First-principles data

According to DFT-r2SCAN, Ag3CuS2 [I41/amd] has an energy of formation of -0.13 eV per atom.

According to DFT-HSE06, Al₂CaP₂ [#194] has a calculated least direct gap of 2.48 eV, a density of 2.43 g/cm³ and an energy above competing phases of 17 meV/atom.

At the r²SCAN+rVV10 level, NdCsS₂ [#194] (remark: 4f moments left out) shows a net moment of 0.00 μB per atom.

According to G₀W₀@HSE06, RbHSe [P4/nmm] (start: HSE06) has a least direct gap by G0W0 from HSE06 of 5.24 eV and an excess of the least direct gap over the band gap by G0W0 from HSE06 of 0.33 eV.

At the DFT-r2SCAN level, Zn₂Ir₄CaGe₂ [#107] shows a shear modulus of 71 GPa and a Young's modulus of 187 GPa.

According to r²SCANh, BiYBa₂O₆ [#148] has a volume of 15.7 Å³ per atom. Measurements on BiYBa2O6 (Fm-3m) find a volume of 15.73 Å³/atom (diffraction).

At the DFT-r2SCAN level, AlKC [#129] shows a density of 1.85 g/cm³, an energy above competing phases of 235 meV/atom, a cohesive energy of 3.92 eV/atom and a states at Fermi level of 0.40 per eV per atom.

According to DFT-r2SCAN, RhRb₂O₂ [#12] has an energy of formation of -1.06 eV per atom.

At the DFT-r2SCAN level, Y₂Se₃S [#7] shows an energy of formation of -1.84 eV per atom.

At the DFT-PBE level, Ru₂LaB₆ [#71] shows a net moment of 0.00 μB per atom.

According to r²SCAN+rVV10, cubic perovskite HgCsF₃ has an energy of formation of -2.25 eV per atom.

According to DFT-r2SCAN, FeNa₂GeS₄ [#82] has a calculated band gap of 0.77 eV.

According to DFT-HSE06, Na4GeO4 [P-421c] has a calculated least direct gap of 4.66 eV.

According to r²SCAN+rVV10, CuNa₂CsO₂ [#139] has a volume of 17.3 Å³ per atom.

At the DFT-r2SCAN level, NbLi₄NaO₅ [#2] shows a net moment of 0.00 μB per atom.

According to RPBE against the same mixture, GeB₄O₈ [#15] (compare: mixture) has an energy in RPBE above the mixture of its competing phases of -89 meV per atom.